{"formula": "ZrO2", "sg": "Pca21", "case": "(100) surface, 7.9 Å film", "observed": "bulk ZrO2 (phase not stated): band gap = 5.8 eV (indirect)", "xc": "r²SCAN0", "theoretical band gap [eV]": 6.20}
{"formula": "CoNiCu", "sg": "I4mm, No. 107", "case": "(100)-oriented surface, 6.2 Å thick layer", "xc": "r2SCAN", "theoretical band gap [eV]": 0.00}
{"formula": "YMn6Sn2Si2Ge2", "sg": "P6/mmm, No. 191", "xc": "r2SCAN", "theoretical band gap [eV]": 0.00}
{"formula": "caesium hexafluorozirconate", "sg": "P-3m1, No. 164", "case": "(10-10)-oriented surface, 21.4 Å thick layer", "xc": "HSE06@PBE", "theoretical band gap [eV]": 8.51}
{"formula": "double perovskite Ba2CaMoO6", "case": "(110)-oriented surface, 8.8 Å thick layer", "xc": "PBEsol", "theoretical band gap [eV]": 1.88}
{"formula": "InBP2", "sg": "R3m, No. 160", "case": "(11-20)-oriented surface, 5.4 Å thick layer", "xc": "LDA", "theoretical band gap [eV]": 0.18}
{"formula": "CdZn2Te3", "sg": "P3m1, No. 156", "xc": "HSE06@PBE", "theoretical band gap [eV]": 1.47}
{"formula": "ordered Hf0.5Zr0.5SiO4", "sg": "I-4m2, No. 119", "xc": "B3LYP", "theoretical band gap [eV]": 6.95}
{"formula": "niobium diantimonide", "sg": "C2/m, No. 12", "case": "(010)-oriented surface, 7.2 Å thick layer", "xc": "WC", "theoretical band gap [eV]": 0.00}
{"formula": "BaCd2P2", "sg": "P-3m1, No. 164", "case": "(10-11)-oriented surface, 6.9 Å thick layer", "observed": "bulk BaCd2P2 (P-3m1): band gap = 1.46 eV (powder, photoluminescence)", "xc": "r2SCAN", "theoretical band gap [eV]": 1.49}
{"formula": "ZrSi2-type hafnium disilicide", "case": "(100)-oriented surface, 5.5 Å thick layer", "observed": "bulk HfSi2 (Cmcm): band gap = 0 eV (metallic, no gap)", "xc": "PBEsol", "theoretical band gap [eV]": 0.00}
{"formula": "hafnium disulphide", "sg": "I-42d, No. 122", "observed": "HfS2 (P-3m1): band gap = 2.06 eV (20 K, transmittance and thermoreflectance)", "xc": "r2SCAN", "theoretical band gap [eV]": 2.76}
{"formula": "HfSTe", "sg": "C2/m, No. 12", "case": "atomically thin sheet, layer count 1", "xc": "LDA", "theoretical band gap [eV]": 0.00}
{"formula": "Mg2Ge2AsP3", "sg": "C2", "xc": "LAK", "theoretical band gap [eV]": 2.02}
{"formula": "HfTiN", "sg": "Pmn2_1, No. 31", "case": "(100)-oriented surface, 7.8 Å thick layer", "xc": "PBE", "theoretical band gap [eV]": 0.00}
{"formula": "GeSiN2O", "sg": "Cc, No. 9", "case": "(010)-oriented surface, 8.5 Å thick layer", "xc": "HSE06@PBE", "theoretical band gap [eV]": 3.77}